Simulation summary

formula	symmetry	case	functional	result	lab value
AuNa2Sn3	P63/mmc	v_Na^{×} defect (16-fold site), 24-atom cell	DFT-r2SCAN	mean outward relaxation of the nearest neighbours around the defect -0.008 Å; largest displacement of a host atom 0.136 Å	-
GaO2PS2	P1	P_Ga^{×} defect, 36-atom cell, from the pure elements	DFT-HSE06	defect formation energy 3.03 eV	-
CdHgSe4Zn2	P1	Cd_Hg^{×} defect, 32-atom cell, from the pure elements	DFT-r2SCAN	defect formation energy -1.04 eV	-
chalcopyrite CdGeAs2	I-42d	Sb substituting for Ge, 1 in 10	DFT-HSE06	calculated largest gap near EF 0.331 eV; calculated occupied-unoccupied gap 0.000 eV	undoped CdGeAs2 (I-42d): band gap = 0.53 eV